Simulation summary

When rhombohedral Ca2Co3Au (R-3m) is calculated with LDA (remark: without LO-TO splitting), the highest optical phonon frequency at Γ is 251 1/cm.
We ran LDA on ZnMoF6 (I4/mmm) and found that its total magnetic moment per atom is 0.2 μB per atom.
When tetragonal WIn2OF5 (I4mm) is calculated with SOGGA11 (remark: doubtful: the average over energy may be far from the value at the Fermi level itself, and can even change the other way), the DOS within ~0.2 eV of EF is 0.611 states/eV per atom.
We ran r2SCAN on rhombohedral ordered Hg0.5Mg0.5S (R3m) and found that its cell parameter a is 4.107 angstrom, its lattice constant c is 19.95 angstrom, its ρ is 4.939 g/cm^3 and its mean nearest-neighbor separation is 2.479 angstrom.
We ran DD-r²SCANH on C10H10F2CdN6O2 (P-1) and found that its calculated minimum direct band gap is 6.152 eV.
We ran r²SCAN+D4 on triclinic C18H14O2Se2 (P-1) (+1.5% biaxial strain in the (001) plane) and found that its calculated VBM–CBM gap is 0.8 eV.
As measured, Ti (P63/mmc) has a volume of 17.66 Å³/atom (diffraction). When ω-titanium is calculated with PET-OMat-S (machine-learned potential), the cell volume per atom is 17 Å3/atom.
We ran HSE06 on rhombohedral CaIn2BaCl6 (R3) (on the lattice of CaIn2PbCl6) and found that its calculated minimum direct band gap is 4.546 eV.
When CdGePSb (I212121) is calculated with PET-OMat-S (machine-learned potential), the min. optical phonon freq. at Γ (imag. as negative) is 43.07 1/cm.
We ran optPBE-vdW on hexagonal CsPbSb (P63mc) and found that its K0 is 18 GPa.
When trigonal Ti4TaCrC4 (P3m1) is calculated with HSE06 (remark: doubtful), the formation enthalpy is -0.6 eV atom⁻¹.
We ran HSE06+D3(BJ) on C25H20BrNO3 (P1) (at 1.5 GPa) and found that its calculated minimum direct band gap is 4.087 eV.
We ran r²SCAN+rVV10 on GeBiSbSe4 (Pm) (Pm order with 67% unlike pairs) and found that its cell volume per atom is 27 Å3/atom.
We ran PET-OMAD-S (machine-learned potential) on tetragonal La4ZrN5 (I4/m) and found that its cell volume per atom is 17 Å3/atom.
When trigonal Pt2Ni3Pb4 (P3m1) is calculated with MACE-MPA-0 (machine-learned potential), the K0 is 94 GPa.
We ran r2SCAN on orthorhombic Fe14AlPb (Cmmm) and found that its total magnetic moment per atom is 2.3 μB per atom.
When C18H8N4O2 (C2/m) is calculated with DD-r²SCANH, the calculated VBM–CBM gap is 4.0 eV.
When monoclinic Nb2Au (C2/m) is calculated with vdW-DF-cx, the DOS within ~0.2 eV of EF is 0.914 states/eV per atom.
When monoclinic TaNb4MoC3 (Cm) is calculated with mBEEF (remark: doubtful: it includes the strain energy of another functional's geometry), the formation enthalpy is -0.5 eV atom⁻¹.
We ran PBEsol on orthorhombic Co2Ni3Cu2Al7 (Amm2) and found that its cell volume per atom is 12 Å3/atom.
We ran PBEsol on Pb3SiO (Pm-3m) and found that its min. optical phonon freq. at Γ (imag. as negative) is -82.15 1/cm.
When Mo2IrAg2Pt3 (Pmm2) (-2% uniaxial strain along [001]) is calculated with r2SCAN, the longest Pt bond length in the first coordination shell is 2.828 angstrom and the avg. transverse strain εT is 0.652 %.
When trigonal CoPdAu2In (P3m1) (+2% uniaxial strain along [0001]) is calculated with AM05, the DOS within ~0.4 eV of EF is 1.034 states/eV per atom and the largest on-site spin moment is 1.868 μB.
We ran vdW-DF-C09 on orthorhombic V6Ni3Pt (Amm2) (at 8 GPa) and found that its DOS within ~0.2 eV of EF is 0.948 states/eV per atom.